HfSnGe2O8 (space group Cmmm), (100) surface, film thickness 9.7 Å by hybrid DFT (HSE06) => theoretical lowest direct band-gap energy E_dir 2.466 eV
IrSnS4 (space group C2/m), sheet, 2 layers by r2SCAN+SOC => theoretical VBM–CBM gap 0.00 eV
Hf5TiC6 (space group P-3m1), neutral vacant C site (Va_C) (site 3 of 3), 36-atom supercell, elemental reference states by DFT-PBEsol => energy of formation 1.08 eV
uranium dibismuthide (space group P4/nmm), (100) surface, film thickness 4.4 Å by DFT (r2SCAN) (remark: not the ground state) => near-Fermi-level density of states (DOS, window half-width ≈ 0.2 eV) 0.665 states/eV per atom, DOS spin polarization near E_F 17.68 %, highest spin magnetic moment among all atomic sites 2.446 μ_B
16H polytype of CdI2 (space group P63mc), sheet, 3 layers by HLE16 => E_vac − E_CBM 4.79 eV
chalcostibite CuSbS2 (space group Pnma) by DFT (r2SCAN) => unit cell dimension a 6.082 Å, lattice constant b 3.793 Å, cell parameter along the c axis 14.56 Å [measured: a = 6.016, b = 3.797, c = 14.499 Å (powder XRD, on the paper's own axes)]
platinum dinitride, thin (001)-oriented layer, thickness of about 12 Å, with substitution of the outermost N by P by DFT (r2SCAN) => near-Fermi-level density of states (DOS, window half-width ≈ 0.2 eV) 0.325 states/eV per atom
PtAuGa2 (space group Pmc21), (110) surface, film thickness 9.3 Å by DFT-PBEsol => work function Φ 4.33 eV
PtNi4CuAl6 (space group P4mm), neutral Pt-on-Al antisite defect (Pt_Al) (next to 6 Al, 2 Cu and 6 Ni), 24 atoms/cell by DFT (r2SCAN) => near-Fermi-level density of states (DOS, window half-width ≈ 0.4 eV) 0.395 states/eV per atom
TaRe3S4Te4 (space group R3m), Sb incorporated on the S sublattice (Sb_S) (next to 3 Re), on 1 of 16 sublattice sites by DFT-PBEsol => near-Fermi-level density of states (DOS, window half-width ≈ 0.4 eV) 0.442 states/eV per atom
NiAl3 (space group Pnma), Pd substituting for Ni, 1 in 8 by DFT (LDA) => near-Fermi-level density of states (DOS, window half-width ≈ 0.4 eV) 0.290 states/eV per atom
Sr4ZnHg3O8 (space group R-3m) by hybrid DFT (HSE06) => crystal density 5.877 g/cm^3, mean nearest-neighbor separation 2.068 Å, unit cell dimension a 7.709 Å, cell parameter along the c axis 18.87 Å, average distance from Zn to its 2 nearest neighbors 1.772 Å, average distance from Hg to its 2 nearest neighbors 1.968 Å
Nb2VMo (space group F-43m), neutral vanadium-on-Nb antisite defect (next to 4 Mo and 4 Nb), 32-atom supercell, elemental reference states by DFT-PBEsol => energy of formation 0.02 eV
ZrCd (space group P4/nmm), (101) surface, film thickness 8.7 Å by DFT-PBEsol => specific surface energy 1.46 J/m²
Sr2Ca2SiGe (space group Imma) by optPBE-vdW => K_0 33 GPa
Ba2CaBiO6 (space group R-3), (11-20) surface, 6.1 Å film by HISS => work function Φ 6.66 eV